orthorhombic Pt3Zn3Sn2 (#25), under biaxial strain of +1% in the (010) plane; GGA-PBEsol; lattice parameter a: 4.128 Å; lattice constant b: 5.668 Å; lattice parameter c: 5.801 Å; density: 12.47 g/cm^3; mean nearest-neighbour (NN) spacing: 2.642 Å; shortest bond length from Sn to its first coordination sphere: 2.785 Å
Ti4ZnPbC2 (P-6m2); GGA-PBEsol; mean atomic volume: 14.3 Å³ per atom
trigonal Ag5CuSn6 (#164), under biaxial strain of -1% in the (0001) plane; PBE+D3(BJ); mean atomic volume: 21.7 Å³ per atom
rhombohedral Pb4SeTe3 (#166), under biaxial strain of -2.4% in the (0001) plane; LDA; mean atomic volume: 30.6 Å³ per atom
beta-Co, ε_[110] = -1.5%, uniaxial; LDA; mean atomic volume: 10.1 Å³ per atom [lab value: unstrained Co (Fm-3m): volume = 11.13 Å³/atom (diffraction)]
trigonal VCr7N8 (#156); GGA-PBEsol; density: 6.896 g/cm^3; mean nearest-neighbour (NN) spacing: 1.982 Å; lattice parameter a: 5.360 Å; lattice parameter c: 5.101 Å; ⟨dNN⟩ (Cr site, 6-fold coordination): 2.005 Å [lab value: Cr0.875V0.125N (alloy, Pmmn): density = 6.2 g/cm³ (5 K, X-ray density, diffractometer data)]
monoclinic ZrPtS4 (#10); HSE06@PBE; calculated minimum direct energy gap: 1.672 eV
hexagonal B2NP (#187); rev-vdW-DF2; effective mass of electrons: 0.29 m_e
orthorhombic In3P2Sb (#21); PET-MAD-S 1.6 (machine-learned potential); ΔEf: -0.28 eV per atom
wurtzite AlN, under biaxial strain of +0.8% in the (10-10) plane; LDA (remark: without LO-TO splitting); highest Γ-point phonon frequency: 726 cm^-1 [lab value: AlN (F-43m): highest zone-centre phonon = 646 cm⁻¹ (film, infrared spectroscopic ellipsometry)]
orthorhombic TaNBr (#65); GGA-PBE; density: 8.701 g/cm^3; mean nearest-neighbour (NN) spacing: 2.248 Å; lattice parameter a: 6.763 Å; lattice constant b: 9.748 Å; lattice parameter c: 3.183 Å; first-shell ⟨d⟩ at the Ta site: 2.069 Å
cubic Cs2LiMnF6 (#225); PET-OMat-S (machine-learned potential) (remark: without LO-TO splitting); highest Γ-point phonon frequency: 431 cm^-1
Cs2SnBrClI4 (I4mm), +3% biaxial strain in the (001) plane, other dimensions held; LDA; E(ε) − E(0): 10.04 meV per atom; avg. in-plane stress (+ = tension): 1.342 GPa
eta-Cu2In, pressurized to 7.5 GPa; r²SCAN; lattice parameter a: 4.337 Å; lattice parameter c: 5.192 Å; density: 9.498 g/cm^3; mean nearest-neighbour (NN) spacing: 2.535 Å; shortest bond length from In to its first coordination sphere: 2.504 Å; longest In–neighbour distance in the first coordination sphere: 2.821 Å [lab value: Cu2In (NiAs type, P63/mmc) at ambient pressure: a = 4.29 Å (room-temperature phase)]
orthorhombic Fe2Pt3PdNi2 (#25); LDA; near-Fermi-level density of states (DOS, window half-width ≈ 0.2 eV): 0.963 states/eV per atom; spin polarisation of the electronic states near the Fermi level: -53.61 %; maximum local spin moment: 3.121 Bohr magnetons
tetragonal WMoIrO9 (#99), pressurized to 6 GPa; GGA-PBE (remark: doubtful: the average over energy may be far from the value at the Fermi level itself, and can even change the other way); near-Fermi-level density of states (DOS, window half-width ≈ 0.4 eV): 0.276 states/eV per atom